First-principles data

## rock-salt PbTe [Fm-3m]
WC results
average volume per atom: 33.3 Å3/atom
experiment: volume = 33.61 Å³/atom (298 K, diffraction)

## rhombohedral ordered In0.5Ga0.5S [R3m, rhombohedral]
PBE+D3 results
calculated widest band gap in the vicinity of the Fermi level: 0.934 eV
calculated energy separation between the highest filled and lowest empty states: 0.934 eV

## rhombohedral copper indium oxide (CuInO2) [R3m, rhombohedral], (11-20)-oriented surface, 3.4 Å thin film
PBEsol results
IP: 5.17 eV

## (001) orthorhombic Co2PtSi6 surface [Immm, orthorhombic], 17.1 Å thin film
PBEsol results
vacuum work function: 4.97 eV

## (11-20) rhombohedral ordered In0.5Al0.5Sb surface [R3m, rhombohedral], 6.8 Å thin film
LDA results
remark: doubtful: it includes the strain energy of another functional's geometry
γ_surf: 0.64 J m-2

## orthorhombic ordered Ba0.5Sr0.5Hf0.5Ti0.5O3 [Pmmm, orthorhombic]
r2SCAN results
remark: doubtful: it includes the strain energy of another functional's geometry
excess enthalpy over a mechanical mixture of P4/mmm BaSrTi2O6 and P4/mmm BaSrHf2O6: 9.694 meV atom⁻¹

## rhombohedral MgSiTe3 [R3m, rhombohedral], atomically thin sheet, 3 monolayers
r2SCAN results
remark: doubtful
vacuum work function: 5.87 eV

## mercury telluride (HgTe), film, in (110) orientation,, thickness t ≈ 7 Å
HSE06@PBE results
calculated lowest direct band-gap energy E_dir: 1.296 eV